DFT results

GeSi3 (P3m1) (-3% biaxial strain in the (0001) plane) was studied in DFT-r2SCAN, where its strain normal to the (0001) plane equals 0.975 %.
Measurements on LiI (Fm-3m) find a density of 4.06 g/cm³ (activated scintillator). orthorhombic LiI (lithium iodide) (Cmcm) was studied in DFT-r2SCAN, where its density equals 3.590 g/cm³, its lattice constant a equals 4.103 Å and its lattice constant c equals 4.119 Å.
Within DFT-PBEsol, hexagonal MoN2Ta (P63/mmc) is found to have an elastic constant C33 of 832.2 GPa, an elastic constant C44 of 286.3 GPa, a Poisson's ratio (Hill average) of 0.211, a longitudinal speed of sound in a polycrystal of 7.618 km/s, a transverse speed of sound in a polycrystal of 4.612 km/s and an elastic Debye temperature of 699.1 K.
In experiments on Mg2TiO4 (alloy, Fd-3m), the highest zone-centre phonon is 728 cm⁻¹ (Raman spectroscopy). Within DFT-PBEsol, normal spinel magnesium orthotitanate (remark: without LO-TO splitting) is found to have a highest zone-center phonon frequency of 768 cm-1.
tetragonal GeIn2MgN4 (I-4) was studied in DFT-PBEsol, where its bulk modulus equals 146 GPa.
When CdSe (hexagonal, P63mc) at ambient pressure is measured, the thermal conductivity is 0.09 W/(cm K), or 9 W/(m K). When CdSe (hexagonal, point group 6mm, P63mc) at ambient pressure is measured, the thermal conductivity is 6.2 W/(m K) (single crystal, in the basal plane, 293 K) and the thermal conductivity is 6.9 W/(m K) (single crystal, along c, 293 K). cadmoselite (cadmium selenide) (at p = 0.5 GPa) was studied in PET-MAD-S 1.6+D3(BJ) (machine-learned potential), where its mean lattice thermal conductivity at 300 K equals 6.217 W/(m K), its lattice thermal conductivity across the c axis at 300 K equals 5.936 W/(m K), its lattice thermal conductivity along the c axis at 300 K equals 6.780 W/(m K) and its mean lattice thermal conductivity at 300 K with a single isotope of each element equals 6.373 W/(m K).
trigonal ordered Ga0.5Al0.5P (P3m1) (+2% equibiaxial strain in (0001), other strain components zero) was studied in PET-OMat-S+D3(BJ) (machine-learned potential), where its energy relative to the unstrained cell equals 10.27 meV/atom and its mean in-plane stress, positive in tension equals 3.921 GPa.
Within PET-OMat-S+D3(BJ) (machine-learned potential), B4 magnesium selenide ((0001) plane strained biaxially by +1%) is found to have an energy relative to the unstrained cell of 1.152 meV/atom and a mean in-plane stress, positive in tension of 0.722 GPa.
tetragonal C2TiV (P4/mmm) was studied in DFT-PBEsol, where its density of states within about 0.2 eV of the Fermi level equals 0.413 states/eV per atom, its mean Fermi velocity equals 4.433 10⁵ m/s, its shear modulus (Hill average) equals 216.8 GPa, its Young's modulus (Hill average) equals 522.9 GPa, its elastic constant C11 equals 573.9 GPa and its elastic constant C12 equals 189.2 GPa.
tetragonal ordered Ga0.5Al0.5Sb (P-4m2) (at p = 6 GPa) was studied in PET-OMAD-S+D3(BJ) (machine-learned potential), where its lowest optical phonon at the zone centre (negative if imaginary) equals 28.55 cm⁻¹, its mean lattice thermal conductivity at 300 K equals 12.48 W/(m K), its lattice thermal conductivity across the c axis at 300 K equals 12.47 W/(m K), its lattice thermal conductivity along the c axis at 300 K equals 12.51 W/(m K) and its mean lattice thermal conductivity at 300 K with a single isotope of each element equals 12.62 W/(m K).
In the lab, unstrained Cu2O (Pn-3m) shows a hole mass of 0.56 m_e. Within DFT-PBEsol, Cu2O (Pn-3m) (+1% biaxial strain in the (001) plane, other dimensions held) is found to have a hole mass (harmonic mean over directions) of 0.376 m_e, an energy relative to the unstrained cell of 1.802 meV/atom and a mean in-plane stress, positive in tension of 2.541 GPa.
cubic AlB3N4 (P-43m) was studied in PBE0@PBE, where its theoretical band gap equals 5.63 eV.
TiAl (I41/amd) was studied in RPBE, where its density of states within about 0.2 eV of the Fermi level equals 0.556 states/eV per atom and its mean Fermi velocity equals 3.044 10⁵ m/s.
rhombohedral InOF (indium oxyfluoride) (R-3m) was studied in DFT-PBEsol, where its lowest optical phonon at the zone centre (negative if imaginary) equals 111.8 cm⁻¹.
Within DFT-PBEsol, L12 hafnium trialuminide is found to have a shear modulus (Hill average) of 68.66 GPa, a Young's modulus (Hill average) of 170.7 GPa, an elastic constant C11 of 186.9 GPa, an elastic constant C12 of 72.70 GPa, an elastic constant C44 of 77.67 GPa and a Poisson's ratio (Hill average) of 0.243.
Experiment gives Be (α hcp, P63/mmc) at ambient pressure a resistivity of 4 μΩ cm (293 K). Within DFT-r2SCAN, hexagonal Be (beryllium) (P63/mmc) (at p = 10 GPa) (remark: doubtful) is found to have a phonon-limited resistivity at 300 K of 2.5 μΩ cm.